tristrontium tungstate (Fm-3m), lattice fixed to that of Ba3WO6 by mBJ => calculated band gap 3.7 eV
MnBr2 (C2/m) by TPSSh => calculated band gap 3.4 eV; vs experimental value: MnBr2 (P-3m1): band gap = 4.4 eV (film, 1 layer, 1.7 K, scanning tunnelling spectroscopy)
FeHf4Ir3 (I4/mmm) by r2SCAN-L => calculated band gap 0.0 eV
As4B3In3Sb2 (P3m1) by DFT-r2SCAN => calculated band gap 0.0 eV
CdHgSSe (P3m1) by WC => calculated band gap 0.0 eV
cubic Ba2BiO6Ta, at 10 GPa by N12-SX => calculated band gap 3.7 eV; vs experimental value: Ba2BiO6Ta (R-3): band gap = 3.2 eV (film, 40 nm, optical absorption)
VZr8 (I4/mmm), biaxial ε_∥ = +3%, (001) plane by v2-sregTM => calculated band gap 0.0 eV
Mo9TiZr2 (Immm) by r2SCAN+SOC => calculated band gap 0.0 eV